Calculated properties

When BCN [P2/m] is calculated with r2SCAN, Reuss's bound at 300 K, the Reuss bulk modulus at 300 K by r2SCAN is 392.2 GPa.
We ran r2SCAN, Reuss's bound at 300 K on Ta3BC2 [Cmcm] and found that its Reuss bulk modulus at 300 K by r2SCAN is 306.7 GPa.
We ran r2SCAN, Reuss's bound at 300 K on BiPO4 [P213] and found that its Reuss bulk modulus at 300 K by r2SCAN is 49.2 GPa. As measured, BiPO4 (P21/c) has a bulk modulus of 117 GPa (high-pressure powder X-ray diffraction).
When Pd3Hg5Te [P-4m2] is calculated with r2SCAN+rVV10, Reuss's bound at 300 K, the Reuss bulk modulus at 300 K by r2SCAN is 80.0 GPa.
We ran r2SCAN, Reuss's bound at 300 K on HfTi4As3 [Pnma] and found that its Reuss bulk modulus at 300 K by r2SCAN is 138.6 GPa.
When ZnBe2Si3N6 [Cm] is calculated with r2SCAN, Reuss's bound at 300 K, the Reuss bulk modulus at 300 K by r2SCAN is 218.5 GPa.
We ran r2SCAN, Reuss's bound at 300 K on ThScAu2InSn [P-4m2] and found that its Reuss bulk modulus at 300 K by r2SCAN is 91.7 GPa.
When Th2ZrNbSb2 [Immm] is calculated with r2SCAN, Reuss's bound at 300 K, the Reuss bulk modulus at 300 K by r2SCAN is 102.8 GPa.